DFT results

According to DFT (PBEsol), MgIn2GeO6 (space group R3, #146) has an energy of formation of -1.94 eV/atom. At the HSE06 hybrid DFT level, Hg4Zn4S7Se (space group P3m1) (-1.5% uniaxial strain along [0001]) (remark: doubtful: it includes the strain energy of another functional's geometry) shows an energy relative to the unstrained cell of -0.680 meV/atom. At the MACE-MPA-0 (machine-learned potential) level, IrAgO3 (space group Fd-3m, #227) shows a shear modulus (Hill average) of 49.71 GPa, a Young's modulus (Hill average) of 130.3 GPa, an elastic constant C11 of 160.6 GPa, an elastic constant C12 of 92.00 GPa, an elastic constant C44 of 63.79 GPa and a Poisson's ratio (Hill average) of 0.311. At the DFT (PBEsol) level, Fe4Co3Ni (space group Pmm2, #25) shows a volume of 10.8 Å³/atom. In experiments on GaAs0.5Sb0.5 (alloy, F-43m), the band gap is 0.81 eV. At the HSE06 hybrid DFT level, Ga2AsSb (space group P-4m2) shows a calculated smallest direct gap of 0.613 eV. At the PET-MAD-S 1.6 (machine-learned potential) level, Pb2NI (space group R-3m, #166) shows a volume of 26.2 Å³/atom. According to DFT (PBE), rock-salt titanium mononitride ([110], [001] shear strain component = +1.8%) has a mean distance to the nearest neighbour of 2.125 Å, a shortest distance from N to its first shell of neighbours of 2.125 Å and a longest distance from N to its first shell of neighbours of 2.125 Å. According to r²SCAN+rVV10, h-boron nitride (space group P63/mmc, #194) (+2.4% isotropic strain within the (0001) plane) has an energy relative to the unstrained cell of 33.11 meV/atom and a mean in-plane stress, positive in tension of 24.09 GPa. According to DFT (PBEsol), LaLuSi2O7 (space group C2, #5) has a mean electron mass of 0.51 m_e. At the PET-MAD-S 1.6 (machine-learned potential) level, C (space group Fd-3m) (+1.2% biaxial strain in the (001) plane) shows an energy relative to the unstrained cell of 5.208 meV/atom and a mean in-plane stress, positive in tension of 12.35 GPa. At the DFT (PBEsol) level, BaCaSn2O6 (space group Amm2) shows an energy of formation of -2.28 eV/atom. When ZrSe2 (P-3m1) is measured, the smallest direct gap is 1.61 eV. At the PBE0@PBE level, zirconium diselenide (space group P21/c, #14) shows a calculated smallest direct gap of 2.131 eV. At the r2SCAN meta-GGA level, InGaS3 (space group R32, #155) shows a bulk modulus of 89 GPa. In experiments on MgAuSn (F-43m) at ambient pressure, the volume is 21.95 Å³/atom (diffraction). At the PBE+D3(BJ) level, half-Heusler MgAuSn (pressure: 6 GPa) shows a volume of 21.0 Å³/atom. At the DFT (PBE) level, In5GaN6 (space group P3m1, #156) (+1% strain applied along the [0001] axis) shows an energy relative to the unstrained cell of 0.855 meV/atom and a uniaxial stress, positive in tension of 1.912 GPa. According to DFT (PBE), SrAg2Hg (space group Cmcm) (+1.2% uniaxial strain along [001]) has a longest distance from Sr to its first shell of neighbours of 4.198 Å and a mean transverse strain of -0.454 %. Experimentally, BP (zinc blende, F-43m) at ambient pressure has a highest zone-centre phonon of 794 cm⁻¹ (300 K, Raman scattering). According to GFN1-xTB (tight binding), wurtzite boron phosphide (pressure: 5 GPa) (remark: without LO-TO splitting) has a top optical phonon of 814 cm-1. At the rev-vdW-DF2 level, CdSnO2 (space group P4mm, #99) (pressure: 2 GPa) shows a lowest optical phonon at the zone centre (negative if imaginary) of 112.2 cm⁻¹. At the WC level, a free-standing 2D crystal of Sb2SeTe2 (uniaxial ε = -1.5% along the shortest lattice translation) shows a mean electron mass of 0.11 m_e. At the DFT-LDA level, PdNiZnAg (space group Cm, #8) (same cell size and shape as PdNiAuAg) shows a density of states within about 0.2 eV of the Fermi level of 0.676 states/eV per atom and a mean Fermi velocity of 4.072 10⁵ m/s. According to rev-vdW-DF2, PbHfO2S (space group P4/mmm, #123) (pressure: 5 GPa) has a mean electron mass of 0.17 m_e. At the DFT (PBEsol) level, LiYSe2 (space group R-3m, #166) shows a volume of 22.2 Å³/atom. At the DFT (PBE) level, CaCuO2 (space group P4/mmm, #123) shows a volume of 12.1 Å³/atom. At the r2SCAN meta-GGA level, Zn3S2Te (space group P3m1, #156) shows a bulk modulus of 65 GPa.